According to HSE06, Sc4Pd3 [R-3m] (remark: without LO-TO splitting) has a highest zone-center phonon of 250 cm⁻¹.
According to PBEsol, rhombohedral AgF2H [R-3m] (pressurized to 8 GPa) (remark: without LO-TO splitting) has a highest zone-center phonon of 1855 cm⁻¹.
As measured, CO2 (alpha-CO2 (cubic), Pa-3) has a highest zone-centre phonon of 2344 cm⁻¹ (film, 65 K, infrared transmission spectroscopy). According to rev-vdW-DF2, tetragonal carbon dioxide [P42/mnm] (pressurized to 4 GPa) (remark: without LO-TO splitting) has a highest zone-center phonon of 2341 cm⁻¹.
At the PBEsol level, tetragonal ZrNbSi2Sb2 [P4mm] (remark: without LO-TO splitting) shows a highest zone-center phonon of 338 cm⁻¹.